[PET-OMat-S (machine-learned potential)] TiSi2C3 (space group #156): atomic volume = 11.4 Å^3/atom
[GGA-PBEsol] ordered In0.25Al0.75P (space group #160): atomic volume = 21.6 Å^3/atom
[MACE-MPA-0 (machine-learned potential)] bcc sodium: atomic volume = 36.6 Å^3/atom [lab value: volume 37.98 Å³/atom (78 K, diffraction)]
[SevenNet-0 (machine-learned potential)] In2AlPAs2 (space group I-4m2): atomic volume = 26.3 Å^3/atom